Calculated properties

r2SCAN predicts that BaCoSn3 (I4mm) has a V/N of 25.3 A^3/atom.
PBEsol predicts that SnHg3S4 (Amm2) has a V/N of 27.1 A^3/atom.
r2SCAN gives SnGe2O4 (Pmc21) a V/N of 13.8 A^3/atom.
PET-MAD-S 1.6+D3(BJ) (machine-learned potential) predicts that InAlCl6 (C2) (+0.5% uniaxial deformation along [100]) has a V/N of 24.3 A^3/atom.
HSE06 predicts that IrPb (Cmcm) has a V/N of 20.7 A^3/atom. Experiment gives IrPb (P63/mmc) a volume of 19.21 Å³/atom (diffraction).
HSEsol predicts that Sc3Al (Pm-3m) has a V/N of 21.4 A^3/atom.
HSE12s gives wurtzite InSb (P63mc) (+1.2% uniaxial strain along [0001]) a V/N of 35.1 A^3/atom. In the lab, unstrained InSb (F-43m) shows a volume of 33.85 Å³/atom (diffraction).
PBEsol predicts that Y2Mn3CoGa4 (P-4m2) (remark: not the ground state) has a V/N of 16.3 A^3/atom.
PBEsol gives IrCo8 (I4/mmm) (under 8 GPa pressure) a V/N of 10.5 A^3/atom.
PBEsol predicts that rhombohedral LaFeO3 (R-3c) (-2% uniaxial deformation along [11-20]) (remark: doubtful) has a V/N of 11.1 A^3/atom. As measured, unstrained LaFeO3 (Pnma) has a volume of 12.10 Å³/atom (50 K, diffraction).
r2SCAN gives SrAgTeI (P4/nmm) a V/N of 32.5 A^3/atom.
rev-vdW-DF2 predicts that WTiMo2Te8 (Imm2) has a V/N of 25.6 A^3/atom.